Computed values

Within PBEsol, MgZnAl4O8 (F-43m) is found to have a cell parameter a of 8.103 angstrom, a ρ of 4.065 g cm⁻³ and a ⟨d_NN⟩ of 1.923 angstrom. beta-MnB (+2% uniaxial strain along [100]) was studied in PBE, where its net magnetic moment μ equals 0.94 μ_B/atom. In experiments on unstrained MnB (Pnma), the saturation moment per atom is 0.9153 μB (polycrystal, 96.2% dense, 5 K, SQUID magnetometry). Within PBE, ordered Si0.5Sn0.5 (P63mc) is found to have an enthalpy of formation of 0.16 eV atom⁻¹. Within rSCAN, CuAu-I ordered In0.5Ga0.5As is found to have a calculated minimum direct band gap of 0.259 eV. Experimentally, In0.5Ga0.5As (alloy, F-43m) has a band gap of 0.72 eV (polycrystal, 300 K, direct, n = 5e16 to 2.5e18 cm-3, photoconductivity). Within PBE+D3(BJ), ReSSe (P-6m2) is found to have an average volume per atom of 17.9 Å³/atom. Within PBE, a nanosheet of ordered MoS0.5Se1.5 (-0.75% biaxial strain in its plane) is found to have an electron band mass of 0.55 m_e. HfCoIr2Si4 (hafnium cobalt iridium silicide) (Pm) (+1.5% biaxial strain in the (001) plane) was studied in PBE, where its DOS within ~0.2 eV of E_F equals 0.351 states/eV per atom. Within PBE, BaSrRu2O6 (P4/mmm) (-3% biaxial strain in the (001) plane) (remark: doubtful) is found to have a net magnetic moment μ of 0.26 μ_B/atom. Within GLLB-SC, hexagonal Ge2Sb2Te5 (P-3m1) (-0.8% biaxial strain in the (0001) plane) is found to have a calculated minimum direct band gap of 0.715 eV. In experiments on unstrained Ge2Sb2Te5 (hexagonal, P-3m1), the optical gap is 0.5 eV. BeCl2 (beryllium chloride) (P-3m1) was studied in GW (G₀W₀@PBE), where its calculated minimum direct band gap equals 8.515 eV. MnCl2 (manganese chloride) (C2/m) (+1.2% biaxial strain in the (001) plane) was studied in rev-vdW-DF2, where its cell parameter a equals 6.382 angstrom, its cell length b equals 3.693 angstrom, its lattice parameter c equals 6.129 angstrom, its ρ equals 3.086 g cm⁻³, its ⟨d_NN⟩ equals 2.532 angstrom and its shortest Cl nearest-neighbour distance equals 2.532 angstrom. Measurements on unstrained MnCl2 (R-3m) find a density of 2.93 g/cm³. Within PBE, KMgF3 fluoroperovskite is found to have an isotropic aggregate V_P of 6.428 km/s, a speed of sound (shear waves, polycrystal) of 3.788 km/s and a Debye characteristic temperature from elastic data of 527.6 K. In the lab, it shows a longitudinal speed of sound of 6.683 km/s (perovskite, single crystal, 298 K, Hill average of single-crystal constants, ultrasonic pulse), a transverse speed of sound of 3.934 km/s (perovskite, single crystal, 293 K, Hill average of single-crystal constants, ultrasonic pulse) and a Debye temperature of 556.5 K (perovskite, single crystal, 293 K, from elastic constants, from Hill average velocities, ultrasonic pulse).